Calculated properties

compound	space group	case	method	remark	volume [Å³/atom]	experiment
YSn3	Cmcm	at 2 GPa	DFT-LDA	-	24.3	-
C<sub>23</sub>H<sub>11</sub>F<sub>5</sub>O<sub>2</sub>S<sub>2</sub>	P-1	under 2 GPa	PET-OMat-S+D3(BJ) (machine-learned potential)	-	9.5	C23H11F5O2S2 (P-1) at ambient pressure: volume = 11.21 Å³/atom (293 K, diffraction)
CdHg<sub>3</sub>MgTe<sub>5</sub>	R3m	under 3 GPa	r²SCAN	-	32.9	-
Sr<sub>2</sub>ScCuO<sub>6</sub>	Fm-3m	-	r²SCAN	-	12.1	-
Pd<sub>3</sub>Ni<sub>2</sub>GeSi<sub>4</sub>	Amm2	-	r²SCAN	-	14.4	-
In<sub>5</sub>C<sub>3</sub>N	P6<sub>3</sub>mc	-	PET-MAD-S 1.6+D3(BJ) (machine-learned potential)	-	16.5	-
Zr2TaNbGe2	Immm	+2.4% biaxial strain in the (001) plane	GGA-PBEsol	-	18.8	-
NaSbTe<sub>2</sub>	R3m	-	r²SCAN	-	32.3	-
Zn3V2O8	R-3m	-1% biaxial strain in the (0001) plane	HSE	-	11.0	-
CaNi<sub>3</sub>Si<sub>2</sub>	P6/mmm	-	rMS-RPBEl	-	14.0	-
VCu<sub>8</sub>	I4/mmm	+3% strain applied along the [001] axis	SevenNet-0 (machine-learned potential)	not the ground state	12.1	-
Ba<sub>2</sub>Pd<sub>3</sub>As<sub>3</sub>	Immm	-	GGA-PBEsol	-	22.0	-